formula & symmetry & method & remark & result & expt. \\
\hline
EuIn$_2$As$_2$ & #194 & r²SCAN+rVV10 & the magnetic order is undecided & total magnetic moment per atom 1.40 μB/atom & saturation moment per atom = 1.4 μB (hexagonal, single crystal, in a saturating field, 5 K, SQUID magnetisation) \\
NaGdO$_2$ & #166 & PBE & - & elastic shear modulus 46 GPa; modulus of elasticity in tension 116 GPa & - \\